DFT results

When cesium calcium cadmium antimonide (Cs₂CaCdSb₂) (space group P4̄m2, #115) is calculated with DFT (PBEsol), the volume is 37.9 Å³ per atom.

We ran mBEEF on CaClNSr (space group R3m, #160) and found that its volume is 21.5 Å³ per atom.

We ran hybrid DFT (HSE06) on Li6PN (space group P-3m1) (2 + 2 superlattice) and found that its volume is 11.6 Å³ per atom.

We ran PET-OMat-S (machine-learned potential) on Mn2C (space group Pnnm) and found that its volume is 9.7 Å³ per atom.

We ran DFT (r2SCAN) on InAl2PAs2 (space group Cm) and found that its volume is 23.7 Å³ per atom.

When Co₉Al₂Ga intermetallic (space group Immm, #71) is calculated with HSEsol (remark: doubtful: the cell isn't fully relaxed), the volume is 11.4 Å³ per atom.

We ran HSE06+D3(BJ) on TaB2F8 (space group C2/m) and found that its volume is 14.0 Å³ per atom.

We ran DFT (r2SCAN) on PbO2 (space group C2/m) (at 3 GPa) and found that its volume is 13.8 Å³ per atom. Experimentally, PbO2 (P42/mnm) at ambient pressure has a volume of 13.88 Å³/atom (diffraction).

When calcium mercury fluoride (CaHgF₄) (space group P4/mmm, #123) is calculated with DFT (PBEsol), the volume is 13.8 Å³ per atom.

We ran DFT (PBEsol) on AlCu₃ intermetallic (space group Pmmm, #47) and found that its volume is 12.1 Å³ per atom.

We ran DFT (r2SCAN) on calcium mercury copper phosphide (Ca₂HgCuP₂) (space group P6̄m2, #187) and found that its volume is 20.8 Å³ per atom.

We ran GAM on Sc₂S₃ (discandium trisulfide) (space group C2/m, #12) and found that its volume is 21.9 Å³ per atom.

We ran r2SCAN+SOC on MoPt2-type Pt₂W and found that its volume is 15.1 Å³ per atom.

We ran DFT (PBEsol) on MoPt intermetallic (space group P4/mmm, #123) and found that its volume is 14.9 Å³ per atom.

When brownmillerite Sr2In2O5 (space group Ima2) (+2.4% biaxial strain in the (100) plane) is calculated with MACE-MPA-0 (machine-learned potential), the volume is 16.6 Å³ per atom. Experiment gives unstrained Sr2In2O5 (Ima2) a volume of 15.46 Å³/atom (diffraction).

We ran DFT (PBEsol) on BaAlCu₂ intermetallic (space group R3m, #160) and found that its volume is 22.5 Å³ per atom.

When yttrium rhodium silicide (Y₂RhSi₂) (space group P4/mbm, #127) is calculated with PET-OMAD-S (machine-learned potential), the volume is 18.6 Å³ per atom.

When Au₆Bi₃SeTe₂ (space group Cm, #8) is calculated with mBEEF, the volume is 23.7 Å³ per atom.

When MgRuIrAl intermetallic (space group F4̄3m, #216) is calculated with DFT (r2SCAN), the volume is 13.9 Å³ per atom.

We ran MACE-MPA-0 (machine-learned potential) on K2AgNbO4 (space group I-4) and found that its volume is 20.5 Å³ per atom.

We ran DFT (r2SCAN) on GaNbO4 (space group F-43m) and found that its volume is 25.0 Å³ per atom. As measured, GaNbO4 (C2) has a volume of 12.59 Å³/atom (diffraction).

When cadmium mercury sulfide (CdHgS₂) (space group P4̄m2, #115) is calculated with PET-OMat-S (machine-learned potential), the volume is 26.6 Å³ per atom.

We ran DFT (r2SCAN) on Ba₂AuCu intermetallic (space group P4/mmm, #123) and found that its volume is 31.1 Å³ per atom.

When GeSiC (space group Imm2) (+1.5% uniaxial strain along [100]) is calculated with HSE12, the volume is 14.2 Å³ per atom.

We ran PET-MAD-S 1.6 (machine-learned potential) on strontium scandium fluoride (SrScF₅) (space group P1̄, #2) and found that its volume is 15.0 Å³ per atom.

When AgCd₂CuLa₂P₄ (space group Cm, #8) is calculated with r2SCAN+rVV10, the volume is 21.7 Å³ per atom.

When Na2ClBr (space group P-4m2) is calculated with r2SCAN+rVV10, the volume is 31.4 Å³ per atom.

When HgIn₄SSb₄ (space group R3m, #160) is calculated with hybrid DFT (HSE06), the volume is 33.4 Å³ per atom.

We ran r2SCAN+rVV10 on CdS₄TeZn₄ (space group R3m, #160) and found that its volume is 22.1 Å³ per atom.

When barium iridium nickel oxide (Ba₂IrNiO₆) (space group Fm3̄m, #225) is calculated with DFT (r2SCAN), the volume is 13.0 Å³ per atom.

We ran HISS on lithium copper titanium selenide (LiCu₃TiSe₄) (space group P4̄3m, #215) and found that its volume is 21.0 Å³ per atom.

We ran DFT (PBEsol) on NbSi5C6 (space group P3m1) and found that its volume is 10.9 Å³ per atom.